When MgCd2Zn2O5 (R3m) (-1% biaxial strain in the (10-10) plane) is calculated with DFT (PBEsol), the lowest ω_opt(Γ) (< 0 if imaginary) is 29.75 cm^-1.
In experiments on unstrained IrSbZr (F-43m), the optical gap is 1.9 eV (diffuse reflectance). When half-Heusler IrSbZr (-3.6% biaxial strain parallel to (001), zero out-of-plane strain) is calculated with r2SCAN meta-GGA, the calculated bandgap is 1.63 eV.
When BaCuGe2Si (#107) is calculated with r2SCAN meta-GGA, the heat of formation is -0.33 eV per atom.
When intermetallic AlPd2Cu (#225) is calculated with r2SCAN+rVV10, the heat of formation is -0.63 eV per atom.
Experimentally, unstrained GaP (F-43m) has a highest zone-centre phonon of 364.8 cm⁻¹ (far-infrared ellipsometry). We ran r2SCAN meta-GGA on wurtzite GaP (#186) (under biaxial strain of +0.75% in the (10-10) plane) (remark: without LO-TO splitting) and found that its highest Γ-point phonon frequency is 368 cm^-1.
We ran vdW-DF2 on Cd2ZnTe3 (Cmc21) and found that its CBM effective mass is 0.05 m_e.
When SrGa2O4 (strontium gallium oxide) (#227) is calculated with DFT (PBEsol), the heat of formation is -2.10 eV per atom.
When NbPt3S8 (P-3m1) is calculated with rVV10, the elastic stiffness coefficient c33 is 36.49 GPa, the elastic stiffness coefficient c44 is 16.48 GPa and the VRH Poisson's ratio is 0.291.
We ran DFT-LDA on GdCuMnGe2 (I-4m2) and found that its density of electronic states g(E) within roughly 0.2 eV on either side of the Fermi level is 0.604 states/eV per atom, its degree of spin polarisation around EF is -22.22 % and its highest spin moment of any atom is 6.955 μ_B.
We ran r2SCAN meta-GGA on MoW3O12 (Pm) (remark: doubtful) and found that its CBM effective mass is 0.41 m_e.
We ran DFT (PBEsol) on NaInSe2 (sodium indium selenide) (#164) (under biaxial strain of -2% in the (0001) plane) (remark: doubtful) and found that its one-third of the trace of the high-frequency dielectric tensor is 7.663 and its static refractive index n(0) averaged over directions is 2.768.
We ran CAM-B3LYP on Ca2Cd3Se4Te (#8) (uniaxial strain ∥ [100]: +0.75%) and found that its calculated minimum vertical band gap is 4.353 eV.
When Au2GeS4Si (#42) is calculated with HSE06 hybrid DFT, the calculated minimum vertical band gap is 1.792 eV.
When In4P3Bi (P-43m) is calculated with GFN1-xTB (tight binding), the atomic volume is 30.0 Å³ per atom.
When Pt2S8Se2Sn3 (#156) is calculated with HSE06+D3(BJ), the calculated minimum vertical band gap is 2.086 eV, the hole effective mass (harmonic mean over directions) is 1.363 m_e, the shear modulus (VRH average) is 31.85 GPa, the E_VRH is 78.86 GPa, the elastic stiffness coefficient c11 is 172.7 GPa and the elastic stiffness coefficient c12 is 48.46 GPa.
In the lab, GeTe (R3m) shows an optical gap of 0.8 eV (crystalline, approximate absorption edge, probably Burstein-shifted above the true gap). We ran AM05 on α-GeTe (#160) and found that its calculated bandgap is 0.45 eV.